| Formula | Symmetry | measured | Method | Remark | Result |
|---|---|---|---|---|---|
| Mn3B4 | Immm | volume 8.24 Å³/atom (diffraction) | revPBE | - | volume 8.1 Å³ per atom |
| Pb3BiV3O12 | Cc | - | LDA | - | computed least direct gap 2.60 eV |
| LuCo3 | R-3m | - | r2SCAN+D3 | - | spin moment of Lu 0.24 μB; spin moment of Co 1.83 μB |
| LiGdF4 | I41/a | - | HSEsol | - | computed band gap 10.02 eV |
| As2O5 | P212121 | formation enthalpy -217.9 kcal/mol (291 K) | optB88-vdW | - | formation energy -1.18 eV per atom |
| C40 VSi2 | - | - | rev-vdW-DF2 | - | net magnetic moment 0.00 μB per atom |
| scacchite (MnCl2) | - | - | revTPSS | in its own antiferromagnetic order | net magnetic moment 0.00 μB per atom |
| α-V2C | - | volume 10.99 Å³/atom (diffraction) | PBEsol | - | volume 10.6 Å³ per atom |